{"formula": "In2TeS2", "sg": "Imm2", "xc": "DFT-PBE", "mean nearest-neighbour (NN) distance of sulfur for a coordination number of 2 [Å]": 2.558}
{"formula": "HfS₄Sn", "sg": "C2/m, No. 12", "xc": "rSCAN", "remark": "doubtful: it includes the strain energy of another functional's geometry", "ΔHf [eV per atom]": -1.11}
{"formula": "PtSe₂Te₂Ti", "case": "antimony-for-tellurium substitution (next to 3 Ti) in a sheet, site fraction 1/8", "xc": "DFT (r2SCAN)", "mean density of states in a window of roughly ±0.4 eV centred on EF [states/eV per atom]": 0.292}
{"formula": "Al₂NP", "sg": "P3m1, No. 156", "xc": "PET-OMAD-S (machine-learned potential)", "volume per atom [Å3/atom]": 15.0}
{"formula": "Ru2PtNi", "sg": "P4mm", "xc": "DFT-PBEsol", "remark": "doubtful: it includes the strain energy of another functional's geometry", "ΔHf [eV per atom]": 0.04}
{"formula": "As₄Ga₃In₂Sb", "sg": "Cm, No. 8", "case": "(010) slab, 6.3 Å thick layer", "xc": "PET-OMat-S (machine-learned potential)", "γ_surf [J m⁻²]": 0.48}
{"formula": "Al3Ga5Te2Se2S4", "case": "sheet", "xc": "DFT-PBE", "remark": "doubtful", "VBM depth below vacuum [eV]": 5.52}
{"formula": "S₅SeZn₆", "sg": "P3m1, No. 156", "case": "neutral vacant zinc site (site 6 of 6), 36-atom host supercell, chemical potentials taken from the elemental phases", "xc": "PET-MAD-S 1.6+D3(BJ) (machine-learned potential)", "ΔEf [eV]": 4.68}
{"formula": "ordered ZrSi₀.₅Ge₀.₅", "sg": "Pmn2₁, No. 31", "case": "(100) slab, 9.6 Å thick layer", "xc": "DFT-PBEsol", "work function φ [eV]": 3.59}
{"formula": "diyttrium carbide electride", "sg": "R-3m, No. 166", "case": "(11-20) slab, 9.0 Å thick layer", "xc": "DFT (LDA)", "work function φ [eV]": 2.95, "experimental value": "Y2C (R-3m): work function 2.9 eV (polycrystal, photoelectron spectroscopy)"}
{"formula": "GePbSSe", "sg": "Pmn2₁, No. 31", "case": "(100) slab, 8.0 Å thick layer", "xc": "hybrid DFT (HSE06)", "VBM depth below vacuum [eV]": 5.04}
{"formula": "Ge₆Si", "sg": "C2/m, No. 12", "xc": "DFT-PBE", "minimum pair distance r_min (H atoms omitted) [Å]": 2.428}
{"formula": "ordered Hf₀.₅Ti₀.₅O₂", "sg": "Pc, No. 7", "xc": "MACE-MPA-0 (machine-learned potential)", "volume per atom [Å3/atom]": 11.1}
{"formula": "ordered HgTe₀.₅Se₀.₅", "sg": "P-4m2, No. 115", "xc": "Stillinger-Weber (force field)", "bulk modulus B [GPa]": 46}
{"formula": "2H-WTe2", "sg": "P63/mmc", "xc": "PBE+rVV10L", "calculated band gap [eV]": 0.78, "experimental value": "WTe2 (Pmn21): band gap 0.07 eV (nanostructure, 1 layer, micro-focus laser ARPES at 30-40 K)"}
{"formula": "WO3", "sg": "P4/mmm", "case": "neutral W interstitial, under -0.5% of biaxial strain in the (001) plane, 32-atom cell", "xc": "DFT-PBEsol", "remark": "doubtful", "cell spin magnetic moment [μB]": 2.049}